hexagonal TaZrC2 (tantalum zirconium carbide) (space group P-6, #174) by SCAN => D(E) averaged from about 0.4 eV below to about 0.4 eV above E_F 0.484 states/eV per atom
hexagonal intermetallic PdIn (space group P63/mmc, #194) by HSEsol+SOC => computed E_g 0.0 eV [measured: PdIn (B2, Pm-3m): band gap = 0 eV (a metal, no gap)]
tetragonal intermetallic ZrRh2Ni (space group P4/mmm, #123) by GAM (remark: without LO-TO splitting) => top zone-centre optical mode 236 cm-1
tetragonal intermetallic Ca2Au (space group I4/mmm, #139), constrained to the Ca2Rh lattice by HSE06 (remark: doubtful) => D(E) averaged from about 0.2 eV below to about 0.2 eV above E_F 0.596 states/eV per atom
cubic intermetallic MgPt6Pd (space group Fm-3m, #225) by WC => ΔE_f -0.3 eV/atom
zinc-blende BeS (space group F-43m), +1% uniaxial strain along [110] by r2SCAN => energy relative to the unstrained structure 0.735 meV per atom, tension-positive uniaxial stress 1.702 GPa
orthorhombic intermetallic TiCuAl2 (space group Imm2, #44), constrained to the CoCuAl2 lattice by HSE06 => wavenumber of the lowest-lying optical phonon at the Brillouin zone centre (negative if imaginary) 201.4 cm-1
orthorhombic bismuth niobate (space group Cmc21, #36) by r2SCAN => cell volume per atom 14 Å^3/atom [measured: BiNbO4 (P-1): volume = 13.55 Å³/atom (diffraction)]
monoclinic Na2CaSnSTe3 (space group Cm, #8) by vdW-DF (remark: doubtful: it includes the strain energy of another functional's geometry) => ΔE_f -0.9 eV/atom
tetragonal Sc2CuSi2 (scandium copper silicide) (space group P4/mbm, #127) by SCAN => cell volume per atom 16 Å^3/atom
D019 YMg3 by HSE06 (remark: doubtful: it includes the strain energy of another functional's geometry) => ΔE_f -0.1 eV/atom
tetragonal intermetallic PtNi5 (space group P4/mmm, #123), constrained to the CoNi5 lattice by HSEsol (remark: doubtful: the cell isn't fully relaxed) => magnetic moment per atom 0.7 μB per atom
tetragonal SnCd4Se5 (tin cadmium selenide) (space group I-4, #82), +3% (001) biaxial strain, out-of-plane dimension fixed by r2SCAN => wavenumber of the lowest-lying optical phonon at the Brillouin zone centre (negative if imaginary) 43.41 cm-1, average high-frequency dielectric constant 7.045, directionally averaged long-wavelength refractive index 2.654
rhombohedral ordered In0.6Al0.4P0.4Sb0.6 (space group R3m, #160) by PBEsol => ΔE_f -0.1 eV/atom
rhombohedral CaAl2As2 (calcium aluminum arsenide) (space group R-3m, #166) by SevenNet-0 (machine-learned potential) => Hill shear modulus 25.30 GPa, Young's modulus (Voigt–Reuss–Hill average) 65.31 GPa, C11 103.4 GPa, C12 39.48 GPa, C13 30.51 GPa, C33 70.99 GPa
rhombohedral fluorine (space group R-3m, #166) by PBEsol+D3 (remark: without LO-TO splitting) => top zone-centre optical mode 1013 cm-1
rhombohedral Au2Cu2SnSb (gold copper tin antimonide) (space group R3m, #160) by r2SCAN => ΔE_f 0.1 eV/atom
rhombohedral intermetallic Mo2Ru4AgAl (space group R-3m, #166), -2.4% strain applied along the [0001] axis by LAK => D(E) averaged from about 0.2 eV below to about 0.2 eV above E_F 0.275 states/eV per atom
orthorhombic calcium magnesium oxide (space group Pmmn, #59) by r2SCAN => first-shell Ca bond distance (max.) 2.393 Å
MgYScNi2 (space group I-4m2), on the lattice of MgYScPt2 by PBEsol+DMFT => largest long-lived d-shell local moment in the paramagnetic state 0.049 μB, maximum equal-time d-shell moment 0.987 μB, mass enhancement m*/m 1.119
trigonal Eu2O2Se (space group P-3m1, #164), -3% strain applied along the [11-20] axis by PBEsol+U => magnetic moment per atom 2.4 μB per atom
rhombohedral Cs4HgP2 (cesium mercury phosphide) (space group R-3m, #166) by PBEsol => ΔE_f -0.4 eV/atom
monoclinic Ge2SO3 (space group P21, #4) by r2SCAN+rVV10 => direction-averaged hole mass m_h (harmonic mean) 3.050 m₀, GeO2–GeS2 mixing energy (P41212 endmembers as reference) 36.48 meV per atom
monoclinic Sr6Sb2AsBr3 (space group C2/m, #12) by r2SCAN => mean separation ⟨d⟩ between antimony and its 6 closest neighbors 3.232 Å, mean separation ⟨d⟩ between arsenic and its 6 closest neighbors 3.085 Å